Calculated properties

Compound & Symmetry & Case & Functional & Remark & Average volume per atom [Å³/atom] & experimental value \\
\hline
CaO4Br2 & Ccce & - & HSE06+D3 & - & 16.4 & - \\
TiPt$_2$Ga & P6$_3$/mmc & - & HSE06 & - & 15.9 & - \\
MoInO$_4$ & Cmmm & - & LDA & - & 11.7 & - \\
Ti$_2$Ta$_2$Cr & P$\bar{1}$ & - & PBEsol & - & 15.8 & - \\
Rh$_3$AuZn$_2$ & P4/mmm & - & SOGGA & - & 13.7 & - \\
AgGa$_2$Ge & P4/mmm & - & PET-OMat-S (machine-learned potential) & doubtful: it relaxed to a cell whose proportions differ from the given one's by over 8% & 19.0 & - \\
SrCaS$_2$ & R$\bar{3}$m & biaxially strained by +3% in the (10$\bar{1}$0) plane & r2SCAN & - & 26.4 & - \\
TeO$_2$ & C2 & at p = 4.5 GPa & r2SCAN & - & 13.9 & TeO2 (P41212) at ambient pressure: volume = 14.70 Å³/atom (diffraction) \\
Hg$_2$SnSiP$_4$ & I$\bar{4}$ & - & PET-OMat-S (machine-learned potential) & - & 24.0 & - \\
SrPt$_2$Zn$_3$ & P6/mmm & - & PBEsol & - & 18.0 & - \\
Al$_4$N$_3$P & Pm & biaxially strained by +3% in the (001) plane & LDA & - & 12.7 & - \\
WPt$_3$Zn$_2$ & P4/mmm & - & r2SCAN & - & 14.6 & - \\
CdIn$_2$GeN$_4$ & I$\bar{4}$2m & - & PBEsol & - & 14.2 & - \\
CaCuSn & P4/nmm & - & PET-OMat-S (machine-learned potential) & - & 23.5 & - \\
1T-SnSe2 & P-3m1 & +3% biaxial strain in the (0001) plane & rev-vdW-DF2 & - & 26.7 & unstrained SnSe2 (P-3m1): volume = 25.73 Å³/atom (diffraction) \\
Mo6RuAl & Pm-3 & - & vdW-DF-cx & - & 15.1 & - \\
hcp Al & P63/mmc & -1.6% uniaxial strain along [0001] & EAM (force field) & - & 16.9 & unstrained Al (Fm-3m): volume = 16.60 Å³/atom (diffraction) \\
PdNi$_2$Al & P4/mmm & - & HSE12 & doubtful: the cell isn't fully relaxed & 12.8 & - \\
Li2SiSe3 & Cc & - & r2SCAN+D3(BJ) & - & 22.4 & - \\
PdNiP & P$\bar{6}$2m & - & PBEsol & - & 12.2 & - \\
TiTaHfRu$_3$ & P3m1 & - & r2SCAN+SOC & - & 15.6 & - \\
Ba$_2$IrNiO$_6$ & Fm$\bar{3}$m & - & SevenNet-0 (machine-learned potential) & - & 13.7 & - \\
FrYSe$_2$ & R$\bar{3}$m & uniaxially strained by +1.6% along [11$\bar{2}$0] & r2SCAN+SOC & - & 33.7 & - \\
CdZn$_4$S$_2$Te$_3$ & R3m & - & PBEsol & - & 25.5 & - \\
Au$_2$H$_2$SeS & Cm & - & rVV10 & - & 19.9 & - \\
LaIr$_3$Zn$_2$ & P6/mmm & - & r2SCAN & - & 17.4 & - \\
YRhPt & Imma & - & optB88-vdW & - & 18.4 & - \\
ZrRuIr$_6$ & P4/mmm & - & OFR2 & - & 14.7 & - \\
YbPdAu$_4$ & F$\bar{4}$3m & - & r2SCAN+SOC & - & 19.0 & - \\
NiAu$_4$Li & P4/mmm & - & HSE06 & - & 15.6 & - \\
CoInSn$_4$ & P4/mmm & - & rMS-RPBEl & - & 24.6 & - \\
Hf$_2$SnSSe$_5$ & P3m1 & - & rVV10 & - & 25.8 & - \\